| crystal | space group | system | measured | theory | remark | result |
|---|---|---|---|---|---|---|
| Mg3ZnO4 | P4/mmm | - | - | PBEsol+D3 | - | ΔE_f -2.49 eV/atom |
| WMoSc2Mg2O8 | C2/m, #12 | at p = 5 GPa | - | PET-OMat-S (machine-learned potential) | not the ground state; doubtful: it relaxed to a cell whose proportions differ from the given one's by over 8%; without LO-TO splitting | highest phonon wavenumber at q = 0 (without LO–TO splitting) 618 cm⁻¹ |
| Pb2Zn3CdO8 | R-3m, #166 | - | - | GGA-PBEsol | - | atomic volume 12.7 Å^3/atom |
| SnCaF6 | P312, #149 | at p = 4 GPa | - | HSE | - | calculated E_g (direct) 8.174 eV |
| CoFeB | Ima2, #46 | - | - | HSE | - | magnetization M 1.58 μB per atom |
| In2Cu2Co2TiZr | P-4m2, #115 | (110)-plane biaxial strain: -1.6% | - | HSE | - | atomic volume 14.8 Å^3/atom |
| SnCaTe2 | P4/mmm, #123 | - | - | vdW-DF3-opt2 | - | calculated VBM–CBM gap 0.31 eV |
| Cd2Zn3SSe4 | R3m | -3% biaxial strain in the (11-20) plane | - | GGA-PBEsol | - | lowest optical phonon frequency at Γ (imaginary shown as negative) 25.06 cm⁻¹ |
| GaCu5 | Cmmm, #65 | - | - | GGA-PBEsol | without LO-TO splitting | highest phonon wavenumber at q = 0 (without LO–TO splitting) 240 cm⁻¹ |
| GaMg3La4 | R-3m, #166 | under uniaxial strain of +1.5% in the [1-100] direction | - | MACE-MPA-0 (machine-learned potential) | without LO-TO splitting | highest phonon wavenumber at q = 0 (without LO–TO splitting) 196 cm⁻¹ |
| TeO2 | C2 | -3% biaxial strain in the (100) plane | unstrained TeO2 (alpha-TeO2 (paratellurite), P41212): smallest direct gap 3.79 eV (powder, diffuse reflectance spectroscopy) | HISS | - | calculated E_g (direct) 5.092 eV |
| ZnO | - | (10-10)-plane biaxial strain: -0.8% | unstrained ZnO (wurtzite, P63mc): band gap 3.37 eV | HSE | - | calculated E_g (direct) 2.345 eV |
| In2AsPSe8 | P1, #1 | - | - | r²SCAN+D3(BJ) | doubtful | static dielectric constant ε_0 9.6 |
| Al3RhCo2 | P4/mmm, #123 | - | - | HSE | - | N(E) within ~0.2 eV of E_F 0.222 states/eV per atom; spin polarization near E_F 20.67 %; maximum local spin moment 0.842 μ_B |
| KYNa2I5Br | P1, #1 | - | - | HSE | - | calculated VBM–CBM gap 4.54 eV |
| AgSeO3 | P21/m, #11 | (001)-plane biaxial strain: +1.5% | - | GGA-PBEsol | - | lowest optical phonon frequency at Γ (imaginary shown as negative) -96.60 cm⁻¹ |
| RuTa2Ti | I4/mmm, #139 | - | - | GGA-PBEsol | - | C33 290.1 GPa; C44 107.6 GPa; Poisson's ratio (Voigt–Reuss–Hill average) 0.316; polycrystalline P-wave velocity 5.028 km/s; speed of sound (shear waves, polycrystal) 2.608 km/s; Debye characteristic temperature from elastic data 344.6 K |
| Nowotny–Juza ZnLiN | - | - | volume 9.67 Å³/atom (diffraction) | LDA | - | atomic volume 9.2 Å^3/atom |
| RhNaSe2 | R-3m, #166 | - | - | MACE-MPA-0 (machine-learned potential) | - | atomic volume 21.1 Å^3/atom |
| TiWCN | R3m, #160 | at p = 7.5 GPa | - | WC | - | calculated VBM–CBM gap 0.00 eV |
| CdPb2I6 | P-31m, #162 | - | - | HSE06+D3 | - | unit cell dimension a 7.827 angstrom; unit-cell parameter c 7.155 angstrom; volumetric mass density 5.635 g/cc; mean nearest-neighbour (NN) spacing 3.072 angstrom; smallest first-neighbour distance of lead 3.232 angstrom; longest Pb–neighbour distance in the first coordination sphere 3.232 angstrom |
| TiZrSe2Te2 | P3m1, #156 | +1% uniaxial deformation along [11-20], cell otherwise fixed | - | rVV10 | - | lowest optical phonon frequency at Γ (imaginary shown as negative) 23.11 cm⁻¹ |
| Cu2CaSiSe2Te2 | C2, #5 | - | - | GGA-PBEsol | doubtful: it relaxed to a cell whose proportions differ from the given one's by over 8% | static dielectric constant ε_0 16.5 |
| YZrB4 | P6/mmm | - | - | LDA | - | ΔE_f -0.89 eV/atom |
| Hf2TiC2 | R-3m | - | - | HSE | - | lowest optical phonon frequency at Γ (imaginary shown as negative) 87.26 cm⁻¹ |
| Li2SiF6 | P-31m, #162 | - | - | HSE06+BSE | - | lowest direct exciton binding energy 2.436 eV; photon energy of the first optically allowed exciton resonance 9.271 eV; n_BSE(589 nm) 1.460 |
| ordered ZrS0.5Se1.5 | P-3m1, #164 | - | - | PET-MAD-S 1.6 (machine-learned potential) | doubtful: it includes the strain energy of another functional's geometry | ΔE_f -1.63 eV/atom |
| 3R-WS2 | - | (0001)-plane biaxial strain: +3% | - | GFN1-xTB (tight binding) | doubtful: it relaxed to a cell whose proportions differ from the given one's by over 8% | strain energy E_s 21.70 meV/atom; mean in-plane stress (negative in compression) 6.527 GPa |
| AgSn2 | C2/m | - | - | LDA | - | N(E) within ~0.2 eV of E_F 0.390 states/eV per atom |
| Ga4AsP3 | P-43m | - | - | GGA-PBEsol | - | directionally averaged lattice thermal conductivity κ_L at room temperature 42.90 W/(m K); average κ_L at room temperature (isotopically pure) 44.42 W/(m K) |
| Li2O | Fm-3m | +3% uniaxial strain along [001] | - | BEEF-vdW | - | lowest optical phonon frequency at Γ (imaginary shown as negative) 400.4 cm⁻¹ |
| AuSnAs | P3m1 | - | - | HSE12s | - | N(E) within ~0.2 eV of E_F 0.423 states/eV per atom; average Fermi velocity 9.922 10⁵ m/s |